Task: estimate the DFT-LDA result for a (001) slab of rutile O2V (5.6 Å thin film).
Answer: surface energy σ 1.56 J m-2

Task: estimate the HSE06 hybrid DFT result for a (100) slab of anti-Ruddlesden-Popper Ca4OP2 (11.1 Å thin film).
Answer: calculated band-gap energy 0.67 eV

Task: estimate the LAK result for the (0001) surface of trigonal Te [P3121] (11.9 Å film).
Answer: E_vac − E_CBM 4.83 eV
When Te (P3121) is measured, the electron affinity is 4.6 eV.

Q: What does DFT-LDA give for a (110) slab of GeSiTi [No. 22] (8.4 Å thin film) (remark: doubtful: it includes the strain energy of another functional's geometry)?
A: The surface energy σ is 2.20 J m-2.

Q: What does DFT (PBE) give for hexagonal Ni3Sn (remark: doubtful: it includes the strain energy of another functional's geometry)?
A: The formation energy from the elements is -0.09 eV per atom.
In the lab, it shows a formation enthalpy of -97.3 kJ/mol, or -0.252 eV/atom (298 K).

Q: What does HSE06@PBE give for a two-dimensional structure of Bi4SSeTe4 [No. 12] (1-layer)?
A: The calculated minimum direct energy gap is 1.780 eV.

Task: estimate the SevenNet-l3i5 (machine-learned potential) result for thortveitite-type O7Si2Y2.
Answer: mean atomic volume 13.4 A^3/atom
When it is measured, the volume is 12.91 Å³/atom (100 K, diffraction).

Task: estimate the DFT (PBEsol) result for Ba3P2SZn [No. 123].
Answer: calculated band-gap energy 0.49 eV

Q: What does r²SCAN+D3(BJ)-ATM give for rhombohedral LaAlO3 [R-3c]?
A: The mean atomic volume is 10.8 A^3/atom.
Experiment gives it a volume of 11.05 Å³/atom (diffraction).

Task: estimate the DFT-LDA result for a neutral Mg self-interstitial (Mg_i) in HgMgSe2 [No. 156] (pure-element reservoirs, 36-atom supercell).
Answer: energy of formation -1.01 eV

Q: What does DFT (PBE) give for Pb4S3Te [No. 221] (remark: doubtful: it includes the strain energy of another functional's geometry)?
A: The PbTe–PbS mixing energy (Fm-3m endmembers as reference) is 70.16 meV per atom.

Q: What does DFT (PBEsol) give for the (110) surface of SrCd [Pm-3m] (14.0 Å film)?
A: The surface energy σ is 0.59 J m-2.

Task: estimate the DFT (PBEsol) result for Si6C5Ge [R3].
Answer: calculated maximum bandgap in the neighbourhood of the Fermi energy 1.384 eV and calculated ε(lowest unoccupied) − ε(highest occupied) 1.384 eV

Q: What does WC give for Nb substituting for W (NbW) (next to 4 Mo and 4 W) in Mo2Ta2W3 [No. 42] (16.7% Nb-doped)?
A: The DOS within ~0.4 eV of E_F is 0.554 states/eV per atom.

Task: estimate the r²SCAN+D3(BJ) result for a two-dimensional structure of I-Cu2S4W [No. 121] (1-layer).
Answer: cleaving energy 0.35 J m-2

Task: estimate the HSEsol result for B5GaSb6 [No. 8].
Answer: calculated band-gap energy 0.70 eV